{"formula": "chalcopyrite BeSnP2", "xc": "PBEsol", "volume [Å³ per atom]": 20}
{"formula": "Ba4PBiO", "sg": "I4mm", "xc": "HSE06", "volume [Å³ per atom]": 35}
{"formula": "rock-salt TaC", "case": "ε_biax = -0.8% in the (110) plane", "xc": "N12", "volume [Å³ per atom]": 11, "lab value": "unstrained TaC (Fm-3m): volume = 11.04 Å³/atom (diffraction)"}
{"formula": "InScO3", "sg": "R3c", "xc": "r2SCAN", "volume [Å³ per atom]": 12}